Q: What does GGA-PBEsol give for BaCd2As2 in C2/m, No. 12?
A: The lattice constant a is 7.801 Å, the lattice constant b is 4.511 Å, the lattice constant c is 7.619 Å, the density is 6.343 g/cm³, the mean distance to the nearest neighbour is 2.839 Å and the mean distance from Ba to its 6 nearest neighbours is 3.277 Å.

Task: estimate the GGA-PBEsol result for Ca2N in R-3m, No. 166 ((0001) in-plane biaxial strain of +0.75%).
Answer: lattice constant a 3.584 Å, lattice constant c 19.00 Å, density 2.219 g/cm³, mean distance to the nearest neighbour 2.411 Å, shortest distance from Ca to its first shell of neighbours 2.411 Å and longest distance from Ca to its first shell of neighbours 2.411 Å
In the lab, unstrained Ca2N (R-3m) shows a = 3.627, c = 18.972 Å (298 K, diffraction).

Q: What does GGA-PBEsol give for B2PSb in R3m (-3% uniaxial strain along [0001])?
A: The lattice constant a is 3.467 Å, the lattice constant c is 16.48 Å, the density is 5.062 g/cm³, the mean distance to the nearest neighbour is 2.008 Å, the shortest distance from B to its first shell of neighbours is 1.897 Å and the longest distance from B to its first shell of neighbours is 2.224 Å.

Task: estimate the GGA-PBEsol result for MoPt2-type VPt2.
Answer: lattice constant a 2.708 Å, lattice constant b 3.781 Å, lattice constant c 8.301 Å, density 17.24 g/cm³ and mean distance to the nearest neighbour 2.673 Å
In experiments on it, a = 2.73, b = 3.8, c = 8.323 Å (diffraction, on the paper's own axes).